Simulation summary

Q: What does HSE06 hybrid DFT give for orthorhombic MgMn2Hg2Te5 [Imm2] (in the MgCd2Hg2Te5 lattice)?
A: The magnetization M is 1.00 Bohr magnetons per atom.

Task: estimate the r2SCAN+rVV10 result for monoclinic MgFe2O3 [C2/m] (at p = 3 GPa) (remark: not the ground state).
Answer: magnetization M 0.00 Bohr magnetons per atom

Q: What does vdW-DF2 give for orthorhombic Sc3VO4Br4 [Fmm2] (at p = 1.5 GPa)?
A: The magnetization M is 0.17 Bohr magnetons per atom.

Task: estimate the r2SCAN meta-GGA result for trigonal V3S2Se4 [P-3m1].
Answer: magnetization M 0.35 Bohr magnetons per atom

Q: What does DFT (PBEsol) give for rhombohedral CrSbF6 [R-3] (shear strain of +3% between the [1-100] and [0001] directions)?
A: The magnetization M is 0.38 Bohr magnetons per atom.

Task: estimate the HSE06 hybrid DFT result for monoclinic Cu2MnGeSe3Te [Cm].
Answer: magnetization M 0.62 Bohr magnetons per atom

Q: What does HSE06 hybrid DFT give for WFe2 [Fd-3m]?
A: The magnetization M is 2.02 Bohr magnetons per atom.

Q: What does DFT-LDA give for tetragonal Ag3CoAl4 [P4/mmm]?
A: The magnetization M is 0.03 Bohr magnetons per atom.

Task: estimate the r2SCAN+D3(BJ)-ATM result for cubic TiRuAl2 [Fm-3m] (in the TiAgAl2 lattice).
Answer: magnetization M 0.16 Bohr magnetons per atom

Task: estimate the r2SCAN50 result for trigonal MnGe2SeTe2 [P3m1] (remark: not the ground state).
Answer: magnetization M 0.83 Bohr magnetons per atom

Q: What does DFT (PBEsol) give for hexagonal Eu2Cu2SiGe [P-6m2]?
A: The magnetization M is 2.19 Bohr magnetons per atom.

Q: What does DFT-LDA give for NbMoSeTe3 [P3m1] (+3% biaxial strain in the (0001) plane, other dimensions held)?
A: The magnetization M is 0.00 Bohr magnetons per atom.

Task: estimate the HISS result for tetragonal MnGaGe [P4/nmm] ((100)-plane biaxial strain: -2.4%).
Answer: magnetization M 1.28 Bohr magnetons per atom
In the lab, unstrained MnGaGe (Cu2Sb type, P4/nmm) shows a saturation moment per atom of 0.553 μB.

Task: estimate the HSE06 hybrid DFT result for cubic BaFeO3 [Pm-3m] ((111)-plane biaxial strain: +1.2%).
Answer: magnetization M 0.80 Bohr magnetons per atom
When unstrained BaFeO3 (cubic perovskite, Pm-3m) is measured, the saturation moment per atom is 0.7 μB (powder, in a saturating field, magnetisation).

Q: What does LDA+U give for Sr2CoZnO2Se2 [P3m1] (remark: not the ground state)?
A: The magnetization M is 0.38 Bohr magnetons per atom.

Task: estimate the DFT (PBEsol) result for LiMgPdSn-type MnFeCoSi.
Answer: magnetization M 1.00 Bohr magnetons per atom
When MnFeCoSi (F-43m) is measured, the saturation moment per atom is 0.925 μB (quaternary Heusler, Y-type (LiMgPdSn)).

Task: estimate the r2SCAN meta-GGA result for orthorhombic Co4GaAl2Sn [Pmmm].
Answer: magnetization M 0.26 Bohr magnetons per atom

Q: What does DFT (PBEsol) give for trigonal LiRuF6 [P312] ((11-20)-plane biaxial strain: +1%)?
A: The magnetization M is 0.38 Bohr magnetons per atom.

Q: What does LAK give for Co4Al3GaGe4 [I4mm]?
A: The magnetization M is 0.21 Bohr magnetons per atom.

Q: What does DFT (PBEsol) give for MgCu2VTe4 [I-42m]?
A: The magnetization M is 0.12 Bohr magnetons per atom.

Task: estimate the rev-vdW-DF2 result for tetragonal Fe2RuAl3 [P4/mmm].
Answer: magnetization M 0.25 Bohr magnetons per atom

Task: estimate the r2SCAN+rVV10 result for tetragonal CrMoNi10 [I4/mmm] (remark: doubtful).
Answer: magnetization M 0.59 Bohr magnetons per atom

Task: estimate the optB88-vdW result for tetragonal Ta2VCu [P4_2/mmc].
Answer: magnetization M 0.18 Bohr magnetons per atom

Task: estimate the HSE06 hybrid DFT result for trigonal SrNi2F6 [P-31m].
Answer: magnetization M 0.44 Bohr magnetons per atom

Task: estimate the rVV10 result for Ta2Mo2Se5Te3 [P3m1].
Answer: magnetization M 0.05 Bohr magnetons per atom

Q: What does r2SCAN meta-GGA give for orthorhombic MnWB4 [Immm]?
A: The magnetization M is 0.63 Bohr magnetons per atom.

Task: estimate the r2SCAN meta-GGA result for CaInCrF6 [P312] (on the lattice of CaInVF6).
Answer: magnetization M 0.33 Bohr magnetons per atom

Q: What does HSE03 give for monoclinic TiVS3Se [Cm]?
A: The magnetization M is 0.20 Bohr magnetons per atom.

Task: estimate the DFT (PBEsol) result for TaCr2SiC4 [P3m1] (at 4.5 GPa).
Answer: magnetization M 0.38 Bohr magnetons per atom

Q: What does HSE12 give for Y2ErAuZn2 [P-3m1]?
A: The magnetization M is 0.53 Bohr magnetons per atom.

Task: estimate the DFT (PBEsol) result for rhombohedral Ba2LaRuO6 [R-3] (uniaxially strained by -1% along [11-20]) (remark: not the ground state).
Answer: magnetization M 0.30 Bohr magnetons per atom

Task: estimate the HSE06 hybrid DFT result for MnGa4 [Im-3m] (+2% biaxial strain in the (001) plane).
Answer: magnetization M 0.00 Bohr magnetons per atom